Q: What does r2SCAN give for cesium chloride (space group P63/mmc, #194)?
A: The lowest q = 0 optical phonon frequency ν_opt (minus sign if imaginary) is 41.56 cm-1.

Q: What does PBEsol give for low quartz (silicon dioxide) (uniaxial [0001] strain of +1.5%)?
A: The lowest q = 0 optical phonon frequency ν_opt (minus sign if imaginary) is 118.0 cm-1, the lattice thermal conductivity at 300 K, averaged over x, y and z is 4.676 W/m-K, the basal-plane (⊥ c) lattice thermal conductivity at T = 300 K is 3.725 W/m-K, the c-axis lattice thermal conductivity at 300 K is 6.576 W/m-K and the κl,avg (300 K, no isotope scattering) is 4.685 W/m-K.
Experimentally, unstrained SiO2 (P3221) has a thermal conductivity of 6.21 W/(m K) (in the basal plane, 300 K, TPRC recommended value from measurements). Experimentally, unstrained SiO2 (quartz, P3121) has a thermal conductivity of 8.8 W/(m K) (283 K, soil constituent). Experimentally, unstrained SiO2 (α-quartz, P3121) has a thermal conductivity of 8.8 W/(m K) (single crystal, along c, 350 K).

Q: What does rVV10 give for MoNbS3Se (space group P3m1, #156) (uniaxial [11-20] strain of -0.75%)?
A: The lowest q = 0 optical phonon frequency ν_opt (minus sign if imaginary) is 23.51 cm-1.

Q: What does r2SCAN give for Rb2TlAsO4 (space group Imm2)?
A: The lowest q = 0 optical phonon frequency ν_opt (minus sign if imaginary) is 30.72 cm-1, the relative permittivity εr (electronic contribution, averaged over directions) is 3.176 and the zero-frequency electronic refractive index (directional average) is 1.782.

Task: estimate the PBEsol result for Li4SrAs2 (space group R-3m).
Answer: lowest q = 0 optical phonon frequency ν_opt (minus sign if imaginary) 89.35 cm-1

Task: estimate the PBEsol+D3(BJ) result for trifluorophosphine (space group Ama2, #40) (at 0.5 gigapascals).
Answer: lowest q = 0 optical phonon frequency ν_opt (minus sign if imaginary) 76.98 cm-1

Q: What does HSE06 give for TiZrW2Si2 (titanium zirconium tungsten silicide) (space group I4mm, #107)?
A: The lowest q = 0 optical phonon frequency ν_opt (minus sign if imaginary) is 139.8 cm-1.

Task: estimate the MACE-MPA-0 (machine-learned potential) result for Mg4LaZn intermetallic (space group P4/mmm, #123).
Answer: lowest q = 0 optical phonon frequency ν_opt (minus sign if imaginary) 66.72 cm-1

Q: What does PBEsol give for LiAg3TiSe4 (lithium silver titanium selenide) (space group P-43m, #215)?
A: The lowest q = 0 optical phonon frequency ν_opt (minus sign if imaginary) is 32.99 cm-1, the relative permittivity εr (electronic contribution, averaged over directions) is 6.898, the zero-frequency electronic refractive index (directional average) is 2.626 and the Δn (ne − no) is 0.000.

Task: estimate the SevenNet-l3i5 (machine-learned potential) result for Sr2PtH4 (space group I4/mmm) (+2% biaxial strain in the (001) plane).
Answer: lowest q = 0 optical phonon frequency ν_opt (minus sign if imaginary) 57.82 cm-1

Q: What does PBEsol give for MgAg2TiS4 (magnesium silver titanium sulfide) (space group I-42m, #121)?
A: The lowest q = 0 optical phonon frequency ν_opt (minus sign if imaginary) is 39.19 cm-1, the relative permittivity εr (electronic contribution, averaged over directions) is 7.846 and the zero-frequency electronic refractive index (directional average) is 2.801.

Task: estimate the LDA+SOC result for ordered Mg0.5Hg0.5Te (space group P3m1, #156).
Answer: lowest q = 0 optical phonon frequency ν_opt (minus sign if imaginary) 19.95 cm-1

Task: estimate the HSE12 result for hexagonal diamond Si (space group P63/mmc) (-1% uniaxial strain along [0001]).
Answer: lowest q = 0 optical phonon frequency ν_opt (minus sign if imaginary) 107.7 cm-1

Task: estimate the HSE06 result for Ba3Ca3Bi2SbH3 (space group R32) (at 4 GPa).
Answer: lowest q = 0 optical phonon frequency ν_opt (minus sign if imaginary) 44.99 cm-1

Task: estimate the PET-OMat-S+D3(BJ) (machine-learned potential) result for MoSTe (space group Cm, #8) ([010] axis strained by +3%, remaining dimensions unchanged).
Answer: lowest q = 0 optical phonon frequency ν_opt (minus sign if imaginary) 92.43 cm-1

Q: What does PBEsol give for TaAgPtNi (space group I-4m2)?
A: The lowest q = 0 optical phonon frequency ν_opt (minus sign if imaginary) is 112.7 cm-1, the phonon resistivity ρph perpendicular to c at T = 300 K is 43.45 μΩ-cm, the phonon resistivity ρph parallel to c at T = 300 K is 185.9 μΩ-cm, the electron-phonon coupling constant λ is 0.621 and the electron mean free path at 300 K is 3.174 nm.